First-principles data

PET-OMat-S (machine-learned potential) gives tetragonal chalcocite (Cu2S) a volume of 14.8 Å³/atom. In the lab, Cu2S (P43212) shows a volume of 15.02 Å³/atom (diffraction).
GGA-PBEsol gives LaNi2ScSn2 in P-3m1 (at 3 GPa) a volume of 19.7 Å³/atom.
GGA-PBEsol predicts that AgIn3As2S2 in P-4m2 (at 3 GPa) has a volume of 24.8 Å³/atom.
r²SCAN gives Mg2In in Immm a volume of 22.6 Å³/atom.
PET-MAD-S 1.6 (machine-learned potential) gives MgO in P3m1 a volume of 11.9 Å³/atom. When MgO (Fm-3m) is measured, the volume is 9.34 Å³/atom (300 K, diffraction).
GGA-PBEsol predicts that KO2Rh in R3m has a volume of 12.5 Å³/atom.
LDA gives CdTe4Zn3 in Pmm2 a volume of 28.8 Å³/atom.
GGA-PBEsol gives Al10TiW in P312 a volume of 15.5 Å³/atom.
OFR2 predicts that RuTa2W in Fm-3m has a volume of 16.1 Å³/atom.
MS1 gives NbPd4 in I4/m a volume of 15.0 Å³/atom.
PET-MAD-S 1.6+D3(BJ) (machine-learned potential) gives CdSb2Sn in I-42d (biaxially strained by +2.4% in the (100) plane) a volume of 34.8 Å³/atom.
LDA predicts that Cd2MgS3 in I-4m2 (+1% uniaxial deformation along [001]) has a volume of 23.1 Å³/atom.